DFT results

formula & symmetry & system & functional & remark & volume [Å³ per atom] & measured \\
\hline
In2AuCl3 & P-3m1, trigonal & - & DFT-PBEsol & - & 26 & - \\
WSSe & P-6m2 & - & optB88-vdW & - & 20 & - \\
Sn4PbS3Te2 & R3m, rhombohedral & - & DFT-r2SCAN & - & 28 & - \\
CuAl3 & R-3m & - & EAM (force field) & - & 14 & - \\
Mg2Zn5O7 & R3m, rhombohedral & +0.5% biaxial strain in the (10-10) plane & DFT-PBEsol & - & 12 & - \\
BiOI (bismuth oxide iodide) & Pnma, orthorhombic & - & PBE+D3(BJ) & - & 25 & BiOI (P4/nmm): volume = 24.16 Å³/atom (diffraction) \\
CsSc3Au2Te6 & C2/m, monoclinic & -0.75% uniaxial strain along [010] & SevenNet-0 (machine-learned potential) & - & 31 & - \\
ordered Cd0.25Hg0.25Zn0.5S & P3m1, trigonal & -1% biaxial strain in the (10-10) plane & SevenNet-l3i5+D3(BJ) (machine-learned potential) & - & 22 & - \\
La3Ti2N3O4 & Immm, orthorhombic & - & RPBE & - & 14 & - \\
CrTiHfN3 & P3m1 & -1.2% uniaxial strain along [0001] & DFT-PBEsol & - & 10 & - \\
ordered Ge0.625Si0.375 & P3m1, trigonal & +1.2% uniaxial strain along [1-100] & Tersoff (force field) & - & 22 & - \\
Ti & Im-3m & - & DFT-r2SCAN & - & 17 & volume = 17.68 Å³/atom (298 K, diffraction) \\
HFeS2 & Cmcm & - & DFT-PBEsol & doubtful & 13 & - \\
B2NP & P3m1 & - & DFT-PBEsol & - & 9 & - \\
rutile-type ruthenium(IV) oxide & - & - & DFT-r2SCAN & - & 10 & volume = 10.46 Å³/atom (diffraction) \\
Li2CoCl4 & Cmmm & -1.5% biaxial strain in the (001) plane & DFT-PBE & - & 19 & - \\
ordered AlP0.5As0.5 & Cm, monoclinic & at 1.5 GPa & GFN1-xTB (tight binding) & - & 21 & - \\
InGa4AlP6 & P3m1, trigonal & - & PET-MAD-S 1.6 (machine-learned potential) & - & 21 & - \\
YMn3CoB & P6/mmm & - & DFT-PBE & - & 13 & - \\
MnZnTe2 & P-3m1 & - & PET-OMat-S (machine-learned potential) & not the ground state & 24 & - \\
HfIn3N4 & Pm-3m, cubic & - & DFT-PBEsol & - & 13 & - \\
CoNiSi2 & Pmc21, orthorhombic & -0.8% biaxial strain in the (001) plane & PET-OMat-S (machine-learned potential) & - & 12 & - \\
Sn2HfSiO8 & P2, monoclinic & - & DFT-r2SCAN & - & 11 & - \\
HfZrGe2O8 & Pmmm & - & PET-OMAD-S+D3(BJ) (machine-learned potential) & - & 11 & - \\